Calculated properties

GGA-PBE gives cubic Li$_3$Tl in Fm-3m a calculated density of 5.03 g/cm^3, an E$_{compound}$ − E$_{competing}$ phases of -11 meV atom⁻¹, a cohesion energy of 1.94 eV atom⁻¹ and an electronic density of states at the Fermi level N(E$_F$) of 0.39 per eV per atom. r2SCAN meta-GGA gives orthorhombic SrLaCl$_3$ in Cmmm a mean atomic volume of 32 Å³ per atom. GGA-PBE gives orthorhombic Cr$_2$CoNiAs$_4$ in Pmna a mean atomic volume of 15 Å³ per atom. r2SCAN meta-GGA gives cubic CaPt in Pm-3m a bulk elastic modulus of 80 GPa. GGA-PBE gives orthorhombic SrRu$_4$Rh$_2$As$_4$ in Amm2 a calculated E$_g$ of 0.0 eV. r2SCAN meta-GGA predicts that U2Os4Ir2B in I4/mmm has a net magnetization of 0.1 μB per atom. a test of r²SCAN+U's magnetic order (no splitting calculated) gives BaMoO3 in C2/c an average altermagnetic splitting ⟨ΔE⟩ from HSE06 of 0.000 eV. r²SCAN+U predicts that MnFeGaO4 in Imma has a calculated density of 5.30 g/cm^3 and an E$_{compound}$ − E$_{competing}$ phases of 8 meV atom⁻¹. the Bethe-Salpeter equation (on r²SCAN's bands) gives Mg2PtO4 in Cmmm (gap: HSE06) a Bethe-Salpeter binding energy E$_b$ of the first singlet exciton of 1.152 eV, a splitting between the lowest singlet and the lowest bright exciton of 1070 meV, a first bright exciton's total oscillator strength of 0.33 per nm³, an oscillator strength of the first bright exciton along its strongest polarization direction of 1.0 per nm³ and a ΔE$_{ST}$ of 395.5 meV. r²SCAN+U predicts that monoclinic NiP$_2$O$_5$F$_2$ in C2 has a formation energy per atom of -2.3 eV atom⁻¹. r2SCAN meta-GGA gives trigonal Be$_5$Si$_5$C$_6$N$_2$ in P3m1 a formation energy per atom of -0.5 eV atom⁻¹. r²SCANh gives tetragonal NaAlP$_2$ in I-4m2 a net magnetization of 0.0 μB per atom. r2SCAN meta-GGA gives triclinic CuNbO$_3$F in P-1 a largest local moment of 0.69 μB, a J$_s$ of 0.00 T and a magnetic energy difference ΔE = E$_{other}$ − E$_{FM}$ (lowest-energy other order) of -3 meV per magnetic atom. r2SCAN meta-GGA predicts that KScTi2O6 in Amm2 has a net magnetization of 0.0 μB per atom. r2SCAN meta-GGA predicts that Cs2FeF6 in I4/mmm has a mean atomic volume of 20 Å³ per atom. r2SCAN meta-GGA gives rhombohedral Sr$_3$Cr$_2$Re$_2$O$_{12}$ in R3m a calculated density of 6.73 g/cm^3, a cohesion energy of 5.72 eV atom⁻¹ and an electronic density of states at the Fermi level N(E$_F$) of 0.202 per eV per atom. r²SCAN+rVV10 predicts that tetragonal TlSn$_2$Br$_5$ in I4/mcm has a calculated density of 5.71 g/cm^3, an E$_{compound}$ − E$_{competing}$ phases of -22 meV atom⁻¹ and a cohesion energy of 2.97 eV atom⁻¹. r²SCAN+U gives orthorhombic NiVO$_3$ in Cmcm a calculated smallest direct gap of 2.16 eV. GGA-PBE gives orthorhombic Tb$_2$Mg$_3$Ni$_2$ in Cmmm a mean atomic volume of 22 Å³ per atom. As measured, it has a volume of 22.04 Å³/atom (295 K, diffraction). r²SCAN+U gives rhombohedral AlMo$_3$O$_6$ in R-3 a mean atomic volume of 11 Å³ per atom. GGA-PBE predicts that monoclinic Cs$_5$Pr$_3$Te$_7$ in P2/m has a mean atomic volume of 48 Å³ per atom. HSEsol gives monoclinic RbAuCl$_3$ in C2/m a calculated E$_g$ of 2.0 eV. r2SCAN meta-GGA gives SrP2N4 in Ima2 a net magnetization of 0.0 μB per atom. r2SCAN meta-GGA predicts that cryolite-type Na$_3$ScCl$_6$ has a formation energy per atom of -2.2 eV atom⁻¹. r2SCAN meta-GGA gives hexagonal TiTaCrB$_6$ in P-6m2 a calculated density of 7.46 g/cm^3, an E$_{compound}$ − E$_{competing}$ phases of 6 meV atom⁻¹, a cohesion energy of 6.66 eV atom⁻¹ and an electronic density of states at the Fermi level N(E$_F$) of 0.20 per eV per atom. r²SCAN+rVV10 predicts that Cs5FeO4 in Cmc21 (remark: the magnetic order is undecided) has a largest local moment of 3.57 μB, a J$_s$ of 0.00 T and a magnetic energy difference ΔE = E$_{other}$ − E$_{FM}$ (lowest-energy other order) of 0.0 meV per magnetic atom. HSE06 hybrid DFT predicts that cubic LiVFeSi in F-43m has a calculated E$_g$ of 1.2 eV. GGA-PBE predicts that tetragonal ThFe$_2$B$_2$ in I4/mmm has a net magnetization of 0.0 μB per atom. vdW-DF3-opt2 gives tetragonal HoPt$_4$Au$_2$Tl in I4/mmm (remark: 4f levels left out) a calculated E$_g$ of 0.0 eV. r²SCAN+rVV10 predicts that cubic Rb$_2$SiCl$_6$ in Fm-3m has a mean atomic volume of 26 Å³ per atom. GGA-PBEsol predicts that Ca3CdSn2 in P4/mmm has a formation energy per atom of -0.6 eV atom⁻¹. GGA-PBEsol predicts that USbS in P4/nmm has a largest local moment of 2.08 μB, a J$_s$ of 0.45 T, a modulus of the electron spin polarization P(E$_F$) of 86 % and a magnetic energy difference ΔE = E$_{other}$ − E$_{FM}$ (lowest-energy other order) of 6 meV per magnetic atom.